Computed values

HSE06 run on In7Sn3 (P63mc), Ga substituting for In (6-fold site), 1 in 28 finished: DOS within ~0.4 eV of E_F = 0.448 states/eV per atom
LDA run on cinnabar-type HgSe, Ni on the Hg site, 1/12 substitution (remark: doubtful: it includes the strain energy of another functional's geometry) finished: substitution energy E_sub = 0.9 eV
v2-sregTM run on WTaGe (P6̄2m), (101̄0)-oriented surface, 18.3 Å thick film finished: WF = 4.6 eV
PET-MAD-S 1.6 (machine-learned potential) run on Au₂RhY (I4̄m2), (1 0 0)-oriented surface, 8.3 Å thick film finished: surface formation energy = 1.4 J m⁻²
r²SCAN run on NiPt₉Sc₂ (P4/mmm), Au on the Pt site (site 1 of 4), 1/18 substitution finished: DOS within ~0.4 eV of E_F = 0.822 states/eV per atom, spin polarisation in the vicinity of the Fermi level = -15.76 %
GGA-PBEsol run on L12 FePd3 (Pm-3m), Ru substituting for Fe, 1 in 8 finished: DOS within ~0.4 eV of E_F = 1.059 states/eV per atom, spin polarisation in the vicinity of the Fermi level = -49.08 %, maximum spin magnetic moment on a single atom = 3.361 μB
HSE06 run on chalcopyrite MgSiP₂ (I4̄2d), Ti on the Mg site, 1/8 substitution finished: calculated max. energy gap near E_F = 1.036 eV, calculated occupied-unoccupied gap = 1.036 eV, M_tot per cell = 2 μB, maximum spin magnetic moment on a single atom = 1.466 μB [experiment: undoped MgSiP2 (chalcopyrite, I-42d): band gap = 2.34 eV (UV-vis-NIR transmittance)]
GGA-PBEsol run on NiCrP (P6̄2m), neutral P vacancy (9-fold site), 27-atom supercell, referenced to the pure elements (remark: doubtful) finished: formation energy = 3.1 eV